DFT results

Formula  Space group  experiment  Theory  Computed direct band gap [eV]
MoWS2Se2  P-6m2, No. 187  MoWS2Se2 (alloy, P63/mmc): optical gap = 1.74 eV (nanostructure, UV-Vis absorbance)  PBE+D3(BJ)  1.180